Computed values

simple hexagonal elemental tin | r²SCAN+U+rVV10 | volume 27.0 Å³ per atom [measured: Sn (I41/amd): volume 27.06 Å³/atom (298 K, diffraction)]
Ti4GaSbO12 (100) surface (space group No. 71) | r2SCAN | surface energy 0.79 J/m²
Ba2CuHgO4 (space group P4/mmm) | r2SCAN | largest atomic moment 0.48 μB | magnetisation 0.00 T | lead of parallel spins over the best other order -52 meV per magnetic atom
Ga2Ni3As (space group No. 31) | r2SCAN | energy of formation -0.33 eV per atom